rock-salt VN / revPBE+D3 / K$_0$: 345 GPa; vs experiment: VN (Fm-3m): bulk modulus 267.7 GPa (film, from elastic constants measured by line-focus acoustic microscopy)
Zr2InC MAX phase (P63/mmc) / PBEsol / K$_0$: 129 GPa; vs experiment: bulk modulus 127 GPa (211 MAX phase, hexagonal, powder, high-pressure XRD in DAC)
α-BiB3O6 (C2) / revPBE (remark: it relaxed far from the starting structure) / K$_0$: 47 GPa; vs experiment: bulk modulus 38 GPa (high-pressure powder XRD)
scheelite-type ZrGeO$_4$ / r²SCANh / K$_0$: 236 GPa; vs experiment: bulk modulus 238 GPa (high-pressure angle-dispersive powder X-ray diffraction)